With optPBE-vdW, we obtain for tetragonal ScCu4As2 [No. 136] a calculated bandgap of 0.0 eV.
Calculations on Li4OBr2 [I4/mmm] (-1% biaxial strain in the (110) plane) with r2SCANh yield a calculated bandgap of 6.3 eV.
Calculations on tetragonal CdTeMoO6 [No. 113] (ε_[110] = +2%, uniaxial) with r2SCAN+rVV10 yield a lattice constant a of 5.296 angstrom, a c of 8.953 angstrom, a D_calc of 5.715 g/cm^3, a mean nearest-neighbor separation of 1.862 angstrom, a shortest bond length from Mo to its first coordination sphere of 1.713 angstrom and a d_max from Mo to its first coordination shell of 1.876 angstrom. As measured, unstrained CdTeMoO6 (tetragonal, P-421m) has a = 5.284 Å and a density of 5.682 g/cm³ (calculated from X-ray cell).
Calculations on orthorhombic FeAu2In [No. 47] (ε_[100] = +1.5%, uniaxial) with DFT-PBEsol yield a lattice constant a of 4.052 angstrom, a unit-cell edge length b of 4.010 angstrom, a c of 4.092 angstrom, a D_calc of 14.10 g/cm^3, a mean nearest-neighbor separation of 2.850 angstrom and a shortest bond length from Au to its first coordination sphere of 2.850 angstrom.
With HSE06+D3(BJ), we obtain for monoclinic C10H10Cl6IN2P [No. 12] a calculated bandgap of 3.2 eV.
With AM05, we obtain for LaAu2Hg2 [I4/mmm] a V/N of 22 Å³ per atom.
Calculations on Al2GeS [I-42d] with DFT-PBEsol yield an enthalpy of formation of -0.4 eV/atom.
With SevenNet-0 (machine-learned potential), we obtain for rock-salt NaCl [Fm-3m] a bulk modulus B of 26 GPa. In experiments on it, the bulk modulus is 25 GPa (cubic, polycrystal, 293 K).
Calculations on cubic UPt4Sn [No. 216] with MACE-MPA-0 (machine-learned potential) yield a bulk modulus B of 177 GPa.
Calculations on trigonal SbGaN2 [No. 164] (in the AlGaN2 lattice) with DFT-PBEsol yield a single-crystal elastic constant C33 of 703.6 GPa, a single-crystal elastic constant C44 of 162.5 GPa, a Voigt-Reuss-Hill Poisson ratio ν_VRH of 0.394, a vL (polycrystal) of 8.552 km s⁻¹, a shear sound speed (polycrystalline) of 3.572 km s⁻¹ and a Debye temperature (elastic) of 581.7 K.
Calculations on tetragonal FeMoSe4Cl [No. 129] with hybrid DFT (HSE06) yield a calculated bandgap of 0.0 eV.
Calculations on tetragonal Cu2AgSb [No. 123] with DFT (LDA) yield a density of states within about 0.2 eV of the Fermi energy of 0.301 states/eV per atom.
Calculations on hexagonal MgPbSSe [No. 187] (biaxial ε∥ = +1.6%, (0001) plane) with DFT (LDA) yield a calculated lowest direct bandgap of 0.636 eV.
With DFT (r2SCAN), we obtain for tetragonal Nb2Co3Al [No. 123] a V/N of 13 Å³ per atom.
Calculations on tetragonal Ba2NbSnO6 [No. 123] with DFT-PBEsol yield a V/N of 15 Å³ per atom.
Calculations on Mn5Ir [Amm2] with SevenNet-0 (machine-learned potential) (remark: doubtful: it relaxed to a cell whose proportions differ from the given one's by over 8%) yield a V/N of 12 Å³ per atom.
With DFT (r2SCAN), we obtain for monoclinic Y4CuO7 [No. 12] a V/N of 13 Å³ per atom.
With hybrid DFT (HSE06), we obtain for tetragonal TiMnPd6 [No. 123] (external pressure of 10 GPa) a bulk modulus B of 213 GPa.
Calculations on orthorhombic HfZrMoTiO8 [No. 16] (ε_[010] = -0.8%, uniaxial) with DFT-PBEsol yield a V/N of 10 Å³ per atom.
With PET-OMat-S (machine-learned potential), we obtain for trigonal ordered MgS0.125Se0.875 [No. 156] (biaxial ε∥ = -1.5%, (0001) plane) a V/N of 26 Å³ per atom.
Calculations on rhombohedral SrPdSb2O6 [No. 146] with DFT (LDA) (remark: doubtful: it includes the strain energy of another functional's geometry) yield an enthalpy of formation of -1.5 eV/atom.
Calculations on monoclinic Te2O2SeS [No. 6] (biaxial ε∥ = -1%, (001) plane) with r2SCAN+D3(BJ) yield a hole eff. mass (directional harmonic avg.) of 0.741 mₑ, a median energy of optical transitions of 4.249 eV, a ΔE vs. the undeformed cell of 1.242 meV per atom and a ⟨σ∥⟩ (tension positive) of -0.934 GPa.
With DFT-PBEsol, we obtain for NbRuCoGa [F-43m] (on the lattice of NbRuCoAl) a Debye temperature (elastic) of 360.3 K.
With MACE-MPA-0 (machine-learned potential), we obtain for GaAl6NP6 [Cm] an enthalpy of formation of -0.6 eV/atom.
With DFT-PBEsol, we obtain for MnFe4PdNi2 [Pmmm] a lattice constant a of 3.694 angstrom, a unit-cell edge length b of 5.047 angstrom, a c of 5.064 angstrom, a D_calc of 8.831 g/cm^3 and a mean nearest-neighbor separation of 2.466 angstrom.
With DFT (r2SCAN), we obtain for Ti2PdNi3Al2 [P3m1] (+2% uniaxial strain along [1-100], other dimensions held) a density of states within about 0.2 eV of the Fermi energy of 0.676 states/eV per atom, a ΔE vs. the undeformed cell of 4.294 meV per atom and a uniaxial stress (tension positive) of 5.151 GPa.
With TM, we obtain for hexagonal Mg6MnAs2 [No. 189] (ε_[0001] = -0.75%, uniaxial) a V/N of 19 Å³ per atom.
Calculations on monoclinic CHN5O3 [No. 9] (ε_[001] = -0.8%, uniaxial) with DFT (LDA) (remark: doubtful) yield a hole eff. mass (directional harmonic avg.) of 4.172 mₑ.
With DFT (r2SCAN), we obtain for orthorhombic Co2C [No. 58] (ε_[001] = +1.6%, uniaxial) a lattice constant a of 4.297 angstrom, a unit-cell edge length b of 4.308 angstrom, a c of 2.906 angstrom, a D_calc of 8.018 g/cm^3, a mean nearest-neighbor separation of 1.878 angstrom and a shortest bond length from C to its first coordination sphere of 1.878 angstrom. When Co2C (Pnnm) is measured, a = 4.465 Å (powder, on the paper's own axes). When unstrained Co2C (Pnnm) is measured, the density is 7.76 g/cm³.
Calculations on monoclinic La4BiAs2Te [No. 10] with DFT-PBEsol yield a V/N of 31 Å³ per atom.
Calculations on orthorhombic MnPtCo3Ni3 [No. 38] (biaxial ε∥ = +1.5%, (010) plane) with DFT-PBEsol yield a d_max from Mn to its first coordination shell of 2.641 angstrom and an εzz (z normal to the (010) plane) of -1.917 %.
Calculations on YbBr2 [Pnnm] with SOGGA11-X (remark: 4f levels left out) yield a calculated lowest direct bandgap of 7.424 eV.